Within PET-OMAD-S (machine-learned potential), tantalum niobium nitride (Ta3Nb5N8) (space group Imm2) (ε_[001] = -1.2%, uniaxial) is found to have an energy relative to the unstrained cell of 2.050 meV/atom and a uniaxial stress, positive in tension of -5.196 GPa. Within PBEsol, InAlS3 (space group P63/mmc) (+1% uniaxial strain along [11-20], other dimensions held) is found to have a lowest optical phonon at the zone centre (negative if imaginary) of 21.48 cm⁻¹. zinc indium aluminum oxide (Zn3InAlO6) (space group R3m) was studied in PET-OMat-S (machine-learned potential), where its volume equals 12 Å³ per atom. hafnium zirconium niobium nitride (HfZrNbN3) (space group I4mm) (+1.6% biaxial strain parallel to (001), zero out-of-plane strain) was studied in PBEsol, where its density of states within about 0.2 eV of the Fermi level equals 0.369 states/eV per atom, its energy relative to the unstrained cell equals 12.63 meV/atom and its mean in-plane stress, positive in tension equals 11.09 GPa. LiCH3O3 (space group Pna2_1) (-1.5% biaxial strain parallel to (001), zero out-of-plane strain) was studied in HSE06@PBE, where its calculated band gap equals 7.2 eV. Within GW (G0W0@PBE), BaSrTi2O6 (space group Pm) is found to have a calculated smallest direct gap of 4.175 eV. Experiment gives BaSrTi2O6 (alloy, Pm-3m) a smallest direct gap of 3.96 eV (film, optical transmittance). Within PBE, ε-NbN (space group P6_3/mmc) (starting from P63/mmc structure 1) is found to have a volume of 11 Å³ per atom. Experiment gives NbN (Fm-3m) a volume of 10.52 Å³/atom (diffraction). Within PBEsol, Sn2GeC7 (space group Imm2) is found to have a density of states within about 0.2 eV of the Fermi level of 0.136 states/eV per atom.